Calculated properties

crystal  symmetry  case  theory  result  experiment
monoclinic LuYO2(O2)  #8  temperature: 300  DFT-HSE06  lattice thermal conductivity along c at 300 K by the Boltzmann equation in HSE06 11.69 W/(m K)  -
TiS3  P21/m  temperature: 300  HSE06+D3  lattice thermal conductivity along c at 300 K by the Boltzmann equation in HSE06 2.47 W/(m K)  thermal conductivity 3.5 W/(m K) (polycrystal, 95% dense, laser flash diffusivity from 323 K)
monoclinic Sn2O3  #14  temperature: 300  HSE06+D3  lattice thermal conductivity along c at 300 K by the Boltzmann equation in HSE06 13.67 W/(m K); rise in the lattice thermal conductivity in HSE06 at 300 K with one isotope of each element 2.9 %  -
fluorite CaF2  -  temperature: 300  DFT-HSE06  lattice thermal conductivity along c at 300 K by the Boltzmann equation in HSE06 8.17 W/(m K)  thermal conductivity 9.7 W/(m K) (Kodak Irtran 3)